First-principles data

compound  symmetry  system  functional  remark  result  experiment
PtAg3Cu4  No. 25  (100)-plane biaxial strain: +1%  r²SCAN  -  a-axis lattice constant 3.795 Å; b 4.013 Å; lattice parameter c 7.498 Å; density ρ 11.24 g/cm³; average nearest-neighbor distance ⟨d_NN⟩ 2.622 Å; minimum first-shell distance around Pt 2.604 Å  -
C2F6Hg2O6S2  No. 2  under 1.5 GPa  r²SCAN+D3(BJ)  doubtful  hole effective mass m_h* harmonically averaged over directions 5.047 m_0  -
TaWMo2Co12  No. 187  (0001)-plane biaxial strain: +2%  r²SCAN  -  volume per atom 11.7 A^3/atom  -
CoTa  No. 221  -  PBEsol+DMFT  not the ground state  largest lasting magnetic moment of any d shell in the paramagnetic regime 0.823 μ_B; highest instantaneous on-site magnetic moment of the d electrons 1.590 μ_B; mass enhancement factor 2.194  -
AgNCO  No. 11  under 1.5 GPa  r²SCAN+D3(BJ)  -  a-axis lattice constant 3.211 Å; b 6.017 Å; lattice parameter c 5.552 Å; density ρ 4.652 g/cm³; average nearest-neighbor distance ⟨d_NN⟩ 1.426 Å; minimum first-shell distance around C 1.195 Å  AgNCO (P21/m): a = 5.474, b = 6.378, c = 3.417 Å (neutron powder diffraction, on the paper's own axes); AgNCO (P21/m) at ambient pressure: density = 4 g/cm³ (cyanate)
Sr2Y2O5  No. 123  -  MS2  -  volume per atom 16.8 A^3/atom  -
SbSO  No. 139  -  PBEsol  -  formation enthalpy -0.75 eV per atom  -
Tl2Al2Se3S  No. 6  -  LDA  -  calculated lowest direct bandgap 2.152 eV  -